Simulation summary

HSE06+D3 run on HgP2 (space group P63/mmc), +2% biaxial strain in the (0001) plane finished: theoretical minimum direct band gap = 0.841 eV, energy difference ΔE with respect to the unstrained lattice = 7.172 meV/atom, average in-plane stress (tensile positive) = 2.526 GPa
HSE06 run on K2CaPbI6 (space group Fm-3m) finished: theoretical minimum direct band gap = 3.889 eV, orientationally averaged effective hole mass (harmonic average) = 1.080 mₑ
HSE06 run on Sn2H2Cl4 (space group P2_1/c), at 2 gigapascals finished: theoretical minimum direct band gap = 4.218 eV, orientationally averaged effective hole mass (harmonic average) = 1.308 mₑ
DD-RSH-CAM run on La2STeH2 (space group P-3m1) finished: theoretical minimum direct band gap = 2.613 eV
LC-ωPBE run on Mg4Nb2O9 (space group P6_3/m) finished: theoretical minimum direct band gap = 11.26 eV
HSE12 run on Li3ScAs2 (space group P-3m1) finished: theoretical minimum direct band gap = 1.616 eV
TASK run on Ge2SiN4 (space group I-42d), +2% [001] uniaxial strain finished: theoretical minimum direct band gap = 4.112 eV
DD-RSH-CAM run on KSrP (space group P4/nmm) finished: theoretical minimum direct band gap = 2.144 eV, median photon energy hν for optical transitions = 4.572 eV
HSE06 run on tetragonal strontium hafnate (space group I4/mcm), +1.5% [110] uniaxial strain finished: theoretical minimum direct band gap = 5.625 eV, energy difference ΔE with respect to the unstrained lattice = 2.457 meV/atom, uniaxial stress (+ tensile, − compressive) = 4.062 GPa; vs experiment: SrHfO3 (Pnma): band gap 6.1 eV (film, spectroscopic ellipsometry)
GW (G0W0 from r2SCAN) run on lithium orthotantalate (Li3TaO4) (space group I-43m) finished: theoretical minimum direct band gap = 6.942 eV, median photon energy hν for optical transitions = 12.07 eV; vs experiment: Li3TaO4 (alloy, Fm-3m): smallest direct gap 4.95 eV (diffuse reflectance)
DD-PBE0 run on Ti4Rh4AsP3 (space group P-43m) finished: theoretical minimum direct band gap = 1.173 eV, median photon energy hν for optical transitions = 3.843 eV
r2SCAN+D3(BJ) run on In3AlP3As (space group Cm) finished: theoretical minimum direct band gap = 1.388 eV